Computed values

zinc-blende ZnSe [F-43m]
functional: GW (G0W0@PBE)
calculated band-gap energy: 2.6 eV
experiment: band gap 2.7 eV (p-type)

W$_{2}$Si$_{3}$C$_{5}$ [I-4m2, #119], (001) plane strained biaxially by -2%
functional: r2SCAN+rVV10
calculated band-gap energy: 0.0 eV

CuGaAsBr [I2$_{1}$2$_{1}$2$_{1}$, #24]
functional: vdW-DF-cx
calculated band-gap energy: 0.0 eV

Sn$_{5}$Si$_{3}$ [P-43m, #215]
functional: HSE06
calculated band-gap energy: 0.4 eV

Mo$_{2}$SeTe$_{3}$ [P-6m2, #187]
functional: PBE0@PBE
calculated band-gap energy: 1.4 eV

Sc$_{4}$AlN$_{5}$ [Immm, #71]
functional: HSE03
calculated band-gap energy: 1.1 eV

MgZnO$_{2}$ [Pmn2$_{1}$, #31], at a pressure of 10 GPa
functional: LDA
calculated band-gap energy: 2.1 eV
experiment: MgZnO2 (alloy, P63mc): band gap 4.5 eV (film)

FeSbS [P21/c]
functional: optB88-vdW
calculated band-gap energy: 0.5 eV

Fe$_{2}$SeTe [P4mm, #99], (001) plane strained biaxially by -1.2%
functional: LDA
calculated band-gap energy: 0.0 eV

As$_{6}$SSe$_{4}$Te$_{4}$, two-dimensional crystal, keeping the Sb$_{6}$SSe$_{4}$Te$_{4}$ lattice
functional: PBEsol
remark: doubtful: a control may not isolate what it is meant to, or may not be quite as described
calculated band-gap energy: 0.7 eV

LiO$_{8}$ [C2/m, #12]
functional: r2SCAN+D3(BJ)
calculated band-gap energy: 0.0 eV

CdSn2ZnO4 [P4mm]
functional: LDA
calculated band-gap energy: 1.1 eV

CuO [P42/mmc], +1.6% biaxial strain in the (001) plane
functional: PBE
calculated band-gap energy: 0.0 eV

Ti2Pt2SiGe [P-4m2]
functional: GW (G0W0@PBEsol)
calculated band-gap energy: 1.3 eV

InGa$_{3}$N$_{4}$ [P3m1, #156]
functional: HSE06
calculated band-gap energy: 1.7 eV
experiment: InGa3N4 (alloy, P63mc): band gap 2.55 eV (film, 105 nm, 295 K, optical transmission)

ZrGeO4 [I41/a], +1.5% uniaxial strain along [001]
functional: PBEsol
calculated band-gap energy: 3.9 eV

RbKMg2F6 [P4/mmm]
functional: HSE06@PBE
calculated band-gap energy: 9.5 eV

SiO$_{2}$ (silica) [P3$_{1}$21, #152], at a pressure of 5 GPa
functional: HSE06@PBE
calculated band-gap energy: 7.9 eV
experiment: SiO2 (quartz, P3121) at ambient pressure: band gap 9.0 eV (approximate)

Ta$_{3}$NbO$_{10}$ [Pm, #6]
functional: HSE06@PBE
calculated band-gap energy: 4.0 eV

LaCrTeO$_{6}$ [P-31c, #163], ε_[11-20] = +2.25%, uniaxial
functional: HSE06
calculated band-gap energy: 4.1 eV

In2Ga5AlN8 [Cm]
functional: HSE06@PBE
calculated band-gap energy: 2.3 eV

InGa$_{2}$N$_{3}$ [P6$_{3}$mc, #186]
functional: HSE03
calculated band-gap energy: 1.5 eV

CaAl$_{2}$Ge$_{2}$ [P-3m1, #164], keeping the CaAl$_{2}$Si$_{2}$ lattice
functional: PBEsol
calculated band-gap energy: 0.0 eV

Sr2ZrTiO6 [P4mm], on the lattice of Ba2ZrTiO6
functional: PBE
calculated band-gap energy: 2.5 eV